compound & space group & system & functional & remark & highest-frequency Γ mode without LO–TO splitting [cm^-1] & experiment \\
\hline
HfO2 & Pca21 & +1% biaxial strain in the (001) plane & PBEsol & without LO-TO splitting & 722 & unstrained HfO2 (P21/c): highest zone-centre phonon = 773 cm⁻¹ (Raman scattering) \\
CdZrO3 (cadmium zirconium oxide) & #161 & - & MACE-MPA-0 (machine-learned potential) & without LO-TO splitting & 701 & - \\
K2NaAlF6 (potassium sodium aluminum fluoride) & #225 & (111) plane strained biaxially by +0.75% & PBE & without LO-TO splitting & 546 & unstrained K2NaAlF6 (Fm-3m): highest zone-centre phonon = 590 cm⁻¹ (infrared band) \\
PbSrTi2O6 (lead strontium titanium oxide) & #25 & - & PBE & without LO-TO splitting & 749 & - \\
NaAgClBr & R3m & +3% biaxial strain in the (0001) plane & MACE-MPA-0 (machine-learned potential) & without LO-TO splitting & 143 & - \\
RuMo5N6 (ruthenium molybdenum nitride) & #164 & - & PET-OMat-S (machine-learned potential) & without LO-TO splitting & 534 & - \\
willemite-II Si3N4 & - & under an applied pressure of 4 GPa & PBEsol & without LO-TO splitting & 940 & Si3N4 (P63/m) at ambient pressure: highest zone-centre phonon = 1047 cm⁻¹ (Raman) \\
Ti-Al compound TiAl3 & #65 & - & EAM (force field) & without LO-TO splitting & 299 & - \\
double perovskite Sr2MgMoO6 & #87 & uniaxially strained by -2.4% along [100] & PBEsol & without LO-TO splitting & 815 & - \\
B2AsSb & #115 & (001) plane strained biaxially by -2% & LDA & without LO-TO splitting & 708 & - \\
SnGe2O6 & C2 & - & MACE-MPA-0 (machine-learned potential) & without LO-TO splitting & 803 & - \\
InAlAs2 & P-3m1 & - & r²SCAN & without LO-TO splitting & 267 & - \\
Sb2CO5 & #44 & - & SevenNet-0+D3(BJ) (machine-learned potential) & without LO-TO splitting & 1460 & - \\
Zr2HfCN2 & #139 & - & MACE-MPA-0 (machine-learned potential) & without LO-TO splitting & 554 & - \\
Cs2LuTa2O8 (cesium lutetium tantalum oxide) & #123 & - & SevenNet-0 (machine-learned potential) & without LO-TO splitting & 851 & - \\
Li-Mg compound Li7Mg & #187 & - & PBEsol & without LO-TO splitting & 326 & - \\